ScCo2Ga4 (R-3m)
functional: GGA-PBEsol
remark: without LO-TO splitting
top zone-centre optical mode: 299 cm⁻¹

Cd3PbS2Te2 (Pm)
functional: GGA-PBEsol
cell volume per atom: 29.8 Å3/atom

S8O (Pca21), at 2 GPa
functional: r²SCAN+D3(BJ)
cell volume per atom: 20.6 Å3/atom
expt.: S8O (Pca21) at ambient pressure: volume = 23.66 Å³/atom (diffraction)

SrNiPt3S5O3 (Cm)
functional: HSE
total magnetic moment per atom: 0.15 Bohr magnetons per atom

PdRuF6 (P-3)
functional: BEEF-vdW
total magnetic moment per atom: 0.05 Bohr magnetons per atom

CoRhAs2 (Pmn21)
functional: DFT-LDA
remark: doubtful: it includes the strain energy of another functional's geometry
ΔE (vs. P21/m phase): 32.90 meV per atom

FeS (P-6m2), at 12 GPa
functional: SevenNet-l3i5 (machine-learned potential)
remark: not the ground state
cell volume per atom: 11.6 Å3/atom
expt.: FeS (P-62c) at ambient pressure: volume = 15.10 Å³/atom (diffraction)

ZrPtSi (Pnma), +2% strain applied along the [001] axis
functional: HSE
calculated bandgap: 0.00 eV

Sc2O2Se (P-3m1)
functional: GGA-PBEsol
mass per unit volume: 4.765 g/cm3
mean nearest-neighbour (NN) spacing: 2.246 angstrom
unit-cell parameter a: 3.550 angstrom
c lattice constant: 6.414 angstrom
average nearest-neighbor distance at the 4-coordinate Sc site: 2.113 angstrom

yttrium monoaluminate (Pnma)
functional: r²SCAN0
calculated smallest direct gap: 8.675 eV

Al2TaNbO8 (P2)
functional: r²SCAN
average nearest-neighbor distance at the 6-coordinate Al site: 1.914 angstrom

Cu9NTe3 (Pm-3m)
functional: PET-MAD-S 1.6 (machine-learned potential)
shear modulus (VRH average): 12.03 GPa
E_VRH: 34.54 GPa
c11: 100.2 GPa
c12: 83.88 GPa
c44: 15.60 GPa
Poisson's ratio (Hill): 0.436

Cu2CdSnS2Se2 (P1)
functional: r²SCAN-L
remark: doubtful: the gap is so narrow that the bands may be crossed or inverted
calculated bandgap: 0.02 eV

RbLiMoO4 (P31c), +1% biaxial strain in the (0001) plane
functional: MACE-MPA-0+D3(BJ) (machine-learned potential)
cell volume per atom: 18.6 Å3/atom

MgZn3O4 (Pm), +0.75% strain applied along the [001] axis
functional: GGA-PBEsol
cell volume per atom: 11.9 Å3/atom

In2Al2P3Sb (R3m)
functional: MACE-MPA-0 (machine-learned potential)
formation energy per atom: -0.27 eV/atom

yttrium oxide bromide (P4/nmm)
functional: vdW-DF-cx
remark: doubtful: it relaxed to a cell whose proportions differ from the given one's by over 8%
hole eff. mass (directional harmonic avg.): 1.138 mₑ

Sr2SnS3 (C2/m)
functional: r²SCAN
hole eff. mass (directional harmonic avg.): 0.778 mₑ
configurational energy (Immm ordering taken as zero): 10.62 meV per atom

C26H26I2N2S3 (P-1)
functional: r²SCAN+D3(BJ)
hole eff. mass (directional harmonic avg.): 4.432 mₑ

ScBN2 (P21/m)
functional: SOGGA
DOS within ~0.2 eV of EF: 0.355 states/eV per atom

AgSc4AlSe8 (P-42m), -2.4% uniaxial strain along [100]
functional: GGA-PBEsol
me*: 2.75 mₑ

LiBa4Bi3O12 (Im-3m), -2% uniaxial strain along [111]
functional: HSE
unit-cell parameter a: 8.456 angstrom
mass per unit volume: 7.558 g/cm3
mean nearest-neighbour (NN) spacing: 2.236 angstrom
shortest Ba–neighbor distance in the first coordination shell: 2.936 angstrom
largest Ba–ligand distance in the first coordination shell: 3.026 angstrom
mean transverse normal strain: 0.522 %

FeRuPt4Ni4 (P4mm)
functional: PET-OMat-S (machine-learned potential)
shear modulus (VRH average): 87.26 GPa
E_VRH: 230.7 GPa
c11: 346.8 GPa
c12: 140.2 GPa
c13: 179.3 GPa
c33: 257.9 GPa

NiCoSn4 (I422)
functional: PBEsol+SOC
DOS within ~0.2 eV of EF: 0.454 states/eV per atom

MoSi2-type Ti2Pd, +1.5% strain applied along the [001] axis
functional: r²SCAN
unit-cell parameter a: 3.086 angstrom
c lattice constant: 10.10 angstrom
mass per unit volume: 6.984 g/cm3
mean nearest-neighbour (NN) spacing: 2.740 angstrom
shortest Pd–neighbor distance in the first coordination shell: 2.740 angstrom
largest Pd–ligand distance in the first coordination shell: 2.740 angstrom
expt.: unstrained Ti2Pd (C11b, I4/mmm): a = 3.09, c = 10.084 Å

Al2Ga2BP5 (R3m), R3m order with 14% unlike pairs
functional: HSE
calculated bandgap: 1.66 eV

NbSn2S2Se4 (P3m1), under biaxial strain of +2.4% in the (0001) plane
functional: SCAN+rVV10
cell volume per atom: 23.8 Å3/atom

Rb2PbCd2Se4 (C2/m), at 4 GPa
functional: r²SCAN
strong-absorption edge at α = 10 × 10⁴ cm⁻¹: 2.934 eV
optical reflectance for 589 nm light: 23.76 %
refractive index at 589 nm: 2.902
589 nm extinction coefficient: 0.005
refractive index at 193 nm: 1.883
193 nm extinction coefficient: 1.790

Cu2CdSiSe3Te (Cm)
functional: GGA-PBEsol
me*: 0.05 mₑ

Cd4SnSiO8 (P2/m)
functional: optB88-vdW
me*: 0.14 mₑ

scandium orthotantalate (Cmmm), -2% strain applied along the [010] axis
functional: B3LYP
calculated bandgap: 4.11 eV

In3GaN2Sb2 (Pm)
functional: GGA-PBEsol
average nearest-neighbor distance at the 4-coordinate N site: 2.075 angstrom